We ran GGA-PBEsol on BiInSn in No. 216 and found that its average DOS within approximately ±0.2 eV of the Fermi level is 0.380 states/eV per atom, its ⟨vF⟩ is 6.949 10⁵ m/s, its single-crystal elastic constant C11 is 45.05 GPa, its single-crystal elastic constant C12 is 37.65 GPa and its single-crystal elastic constant C44 is -1.10 GPa. We ran r²SCAN on a neutral Sn vacancy in PdPt6Sn in No. 123 (32-site supercell) and found that its mean radial shift ⟨Δr⟩ of the defect's first neighbours (negative if inward) is -0.072 Å and its greatest distance moved by any host atom is 0.115 Å. When the (100) surface of BaCrS2 in P4/nmm (6.8 Å film) is calculated with HISS (remark: doubtful), the computed energy gap is 1.47 eV. When a neutral Si vacancy (site 2 of 2) in LaRu2Si2Sr in No. 99 (24-site supercell) is calculated with GGA-PBEsol, the average DOS within approximately ±0.4 eV of the Fermi level is 0.643 states/eV per atom. When a Ru atom occupying a Fe lattice site in B2BaFe2O7 in No. 155 (substitution level 1/6) is calculated with GGA-PBEsol (remark: not the ground state), the lattice parameter a is 5.125 Å, the c is 25.48 Å, the avg. dopant–NN distance (4 neighbors) is 1.923 Å and the relative change in volume per atom is -1.107 %. We ran r²SCAN on the (10-11) face of Co4Rh in No. 166 (film 8.8 angstroms in thickness) and found that its electron work function is 4.59 eV. We ran GGA-PBEsol on an Au atom occupying a Ni lattice site in Ni4W in No. 12 (substitution level 1/24) and found that its average DOS within approximately ±0.4 eV of the Fermi level is 0.970 states/eV per atom. We ran HISS+SOC on the (11-20) surface of In3Ga2P2Sb3 in R3m (6.5 Å film) and found that its computed minimum direct band gap is 1.040 eV. When the (101) face of Hf3Mn2Pd in No. 123 (film 9.0 angstroms in thickness) is calculated with MS-B86bl, the electron work function is 3.44 eV. We ran r²SCAN on the (100) face of Al5Ni4Ru in No. 12 (film 17.8 angstroms in thickness) and found that its γ_surf is 2.09 J m⁻². We ran HSE on a film, in (100) orientation, of KNa2Se4V (film thickness ~11 Å, plane indexed on the ordered lattice, S replacing the outermost Se atoms) and found that its computed minimum direct band gap is 2.070 eV. When IrLiO6Pb2 in No. 146 is calculated with r²SCAN, the average DOS within approximately ±0.4 eV of the Fermi level is 0.366 states/eV per atom. We ran r²SCAN on the (10-10) surface of Hf6PtSe2 in P-62m (6.4 Å film) and found that its electron work function is 3.81 eV. We ran HSE on NPSi2 in No. 10 and found that its mass density is 2.582 g/cm³, its average nearest-neighbour interatomic distance is 1.870 Å, its mean N–neighbor distance (3 nearest neighbors) is 1.799 Å and its mean P–neighbor distance (3 nearest neighbors) is 2.176 Å. We ran SevenNet-l3i5 (machine-learned potential) on O3RuSr in No. 194 and found that its single-crystal elastic constant C44 is 24.60 GPa, its maximum zone-centre phonon frequency ω_max of the modelled cell is 704.1 cm-1, its Hill-averaged Poisson ratio is 0.370, its longitudinal sound velocity vl (polycrystalline) is 5.316 km s⁻¹, its vt (polycrystal) is 2.413 km s⁻¹ and its elastic Debye temperature θD is 343.7 K. In the lab, O3RuSr (Pnma) shows a Poisson's ratio of 0.343 (polycrystal, 97% dense, ultrasonic pulse-echo), a longitudinal speed of sound of 6.312 km/s (polycrystal, 295 K, experimental column of Table IV), a transverse speed of sound of 3.083 km/s (polycrystal, 295 K, experimental column of Table IV) and a Debye temperature of 448 K (polycrystal, from elastic constants, speeds of sound). When the (010) face of MoN3Y in No. 26 (film 11.8 angstroms in thickness) is calculated with GGA-PBEsol, the computed minimum direct band gap is 1.351 eV.